Computed values

PdMg in P4/mmm by SevenNet-0 (machine-learned potential) (remark: doubtful: it relaxed to a cell whose proportions differ from the given one's by over 8%) → average volume per atom 16.2 Å^3/atom; vs measured: PdMg (Pm-3m): volume 15.19 Å³/atom (diffraction)
NbIr in Pmma by PET-OMAD-S (machine-learned potential) → average volume per atom 15.6 Å^3/atom; vs measured: NbIr (P4/mmm): volume 15.67 Å³/atom (diffraction)
alpha-nickel(II) sulfide, P = 5 GPa by DFT-r2SCAN → average volume per atom 12.7 Å^3/atom; vs measured: NiS (P63/mmc) at ambient pressure: volume 13.60 Å³/atom (diffraction)
LiPd2Pb in Fm-3m by DFT-PBEsol → softest optical mode frequency at q = 0 (negative if unstable) 104.9 1/cm
cubic cesium silver antimony chloride, P = 6 GPa by DFT-r2SCAN → hole conductivity effective mass (directional harmonic mean) 0.317 m_e
β-Li3N in P63/mmc, -1.5% uniaxial strain along [1-100] by PBE+D4 → average volume per atom 8.4 Å^3/atom; vs measured: unstrained Li3N (P6/mmm): volume 11.36 Å³/atom (diffraction)
zinc-blende aluminum arsenide in F-43m, uniaxial strain ∥ [001]: +3% by PBE0 → calculated min. direct gap 3.362 eV; vs measured: unstrained AlAs (zincblende, F-43m): smallest direct gap 3.14 eV (300 K, transmission)
hexagonal zinc sulphide, under biaxial strain of -3% in the (0001) plane by DFT-PBEsol → speed of sound (longitudinal, polycrystalline) 5.606 km s⁻¹, transverse acoustic velocity vT in polycrystalline form 2.775 km s⁻¹, elastic Debye temperature θD 351.2 K; vs measured: unstrained ZnS (cubic, F-43m): Debye temperature 330 K; unstrained ZnS (sphalerite, F-43m): longitudinal speed of sound 5.38 km/s (isotropic polycrystalline average), transverse speed of sound 2.56 km/s